DFT results

According to Stillinger-Weber (force field), Hg2STe (space group P3m1) (+1% biaxial strain in the (0001) plane, other dimensions held) has a lowest q = 0 optical phonon frequency ν_opt (minus sign if imaginary) of 45.14 cm-1.
According to PBEsol, Sn2SiGeSe8 (space group Imm2) has an average volume per atom of 25 A^3/atom.
According to PET-OMat-S (machine-learned potential), InGaPAs (space group P4̄m2) ((110) biaxial strain, ε = -2.4%) (remark: without LO-TO splitting) has a highest-frequency Γ mode without LO–TO splitting of 335 cm-1.
According to r²SCAN+D3(BJ), BaNaAgSnSe₄ (space group C2) (under an applied pressure of 2 GPa) has an ε(0) of 12.
According to PBE, CdZnS2 (space group P3m1) (remark: without LO-TO splitting) has a highest-frequency Γ mode without LO–TO splitting of 309 cm-1.
According to PBEsol, Cu3Au-type Ni₃Mn ((111) biaxial strain, ε = +1%) has an average volume per atom of 11 A^3/atom. When unstrained Ni3Mn (Pm-3m) is measured, the volume is 11.60 Å³/atom (diffraction).
According to PBE, Ga3Al4P4As3 (space group R3m) has a calculated electronic band gap of 1.2 eV.
According to r2SCAN, YAl₄N₅ (space group I4/m) has a m_h* (harmonic average over directions) of 0.471 m₀.
According to PBEsol, Sc₃C₂Cl (space group P3̄m1) has an average volume per atom of 15 A^3/atom.
According to PET-OMat-S (machine-learned potential), Ag2GaInTe4 (space group I-4) has an average volume per atom of 33 A^3/atom.
At the PBEsol level, a sheet of ZrSnS4 shows a lowest q = 0 optical phonon frequency ν_opt (minus sign if imaginary) of 29.09 cm-1.
At the PBEsol level, ordered HgS₀.₇₅Se₀.₂₅ (space group P3m1) (remark: without LO-TO splitting) shows a highest-frequency Γ mode without LO–TO splitting of 275 cm-1.